At the r²SCAN level, Al₃InN₆Y₂ (C2/m) shows a volume per atom of 11.1 Å^3/atom.
According to PBE+D3, AlGaInN₃ (P2₁) (remark: doubtful: it includes the strain energy of another functional's geometry) has a formation energy of -0.77 eV atom⁻¹.
At the PBE+D3(BJ) level, the Va_Ge× defect in tetragonal GeO₂ (24-atom simulation cell) (remark: doubtful: the moment doesn't fit the electron count, so bands are partly filled on this k-mesh) shows a calculated largest Eg near the Fermi energy of 1.473 eV and a calculated HOMO-LUMO energy gap ΔEHL of 0.000 eV. As measured, undoped GeO2 (rutile, P42/mnm) has a band gap of 4.68 eV (10 K, optical absorption).
At the LDA level, the (110) facet of potarite (HgPd) (P4/mmm) (12.7 Å thick film) shows a mean NN distance of 2.770 Å, a film thickness t from the outermost nuclear positions of 10.85 Å and a minimum nearest-neighbour distance of 2.700 Å.